First-principles data

According to r2SCAN, NbZr4C3N2 (space group R-3m, no. 166) has a unit-cell parameter a of 3.267 Å, a c-axis length of 39.94 Å, a theoretical density of 7.043 g/cm3 and a mean nearest-neighbour distance of 2.300 Å.
At the HSE06 level, Al2GaIn3As6 (space group Cm, no. 8) (+1.2% biaxial strain in the (001) plane) shows a unit-cell parameter a of 13.96 Å, a b of 4.206 Å, a c-axis length of 11.68 Å, a theoretical density of 4.921 g/cm3, a mean nearest-neighbour distance of 2.511 Å and a shortest Ga nearest-neighbour distance of 2.465 Å.
At the r2SCAN level, TaVCo2 (space group P21/m) (at 8 GPa) shows a unit-cell parameter a of 4.787 Å, a b of 3.822 Å, a c-axis length of 5.770 Å, a theoretical density of 11.57 g/cm3, a mean nearest-neighbour distance of 2.394 Å and a shortest Ta nearest-neighbour distance of 2.465 Å.
At the r2SCAN level, IrLa4O7 (space group C2/m, no. 12) (at 8 GPa) shows a unit-cell parameter a of 13.44 Å, a b of 3.910 Å, a c-axis length of 9.213 Å, a theoretical density of 8.130 g/cm3, a mean nearest-neighbour distance of 2.194 Å and a shortest O nearest-neighbour distance of 1.955 Å.
According to HSE06+D3, ScOI (space group C2/m, no. 12) has a unit-cell parameter a of 19.71 Å, a b of 3.852 Å, a c-axis length of 7.196 Å, a theoretical density of 4.576 g/cm3, a mean nearest-neighbour distance of 2.406 Å and a conventional-cell β of 93.46 °. In the lab, it shows a = 19.333, b = 3.861, c = 7.224 Å (on the paper's own axes).
According to r2SCAN, CoCu2Al4 (space group C2/m) (+1% biaxial strain in the (001) plane) has a unit-cell parameter a of 8.420 Å, a b of 2.802 Å, a c-axis length of 7.913 Å, a theoretical density of 5.236 g/cm3, a mean nearest-neighbour distance of 2.535 Å and a shortest Cu nearest-neighbour distance of 2.584 Å.
According to PBEsol, Ge6S3Se2Te (space group Cm) (-2.4% biaxial strain in the (001) plane) has a unit-cell parameter a of 12.52 Å, a b of 3.796 Å, a c-axis length of 11.28 Å, a theoretical density of 5.390 g/cm3, a mean nearest-neighbour distance of 2.533 Å and a shortest S nearest-neighbour distance of 2.404 Å.
According to r2SCAN, Sn2LaKO6 (space group I-42m, no. 121) (+1% biaxial strain in the (001) plane) has a unit-cell parameter a of 5.728 Å, a c-axis length of 8.203 Å, a theoretical density of 6.310 g/cm3, a mean nearest-neighbour distance of 2.171 Å, a shortest O nearest-neighbour distance of 2.051 Å and a maximum distance from O to its first-shell neighbors of 2.077 Å.
According to r2SCAN, cubic VCaO3 has a unit-cell parameter a of 3.780 Å, a theoretical density of 4.274 g/cm3 and a mean nearest-neighbour distance of 2.047 Å. When it is measured, a = 3.76 Å (cubic perovskite). When VCaO3 (perovskite type, Pnma) is measured, the density is 4.291 g/cm³ (X-ray cell volume).
At the HSE06 level, Al6NP4As (space group P3m1, no. 156) shows a unit-cell parameter a of 3.772 Å, a c-axis length of 18.55 Å, a theoretical density of 2.722 g/cm3, a mean nearest-neighbour distance of 2.256 Å, a shortest Al nearest-neighbour distance of 1.880 Å and a maximum distance from Al to its first-shell neighbors of 2.423 Å.
According to HSE06, SnBi4S7 (space group Cm) (-1.5% uniaxial strain along [100]) has a unit-cell parameter a of 13.62 Å, a b of 4.018 Å, a c-axis length of 11.87 Å, a theoretical density of 6.191 g/cm3, a mean nearest-neighbour distance of 2.713 Å and a shortest S nearest-neighbour distance of 2.607 Å.
According to r2SCAN, NiZr4Si4 (space group C2/m, no. 12) has a unit-cell parameter a of 9.851 Å, a b of 3.735 Å, a c-axis length of 8.628 Å, a theoretical density of 5.921 g/cm3, a mean nearest-neighbour distance of 2.527 Å and a conventional-cell β of 108.8 °.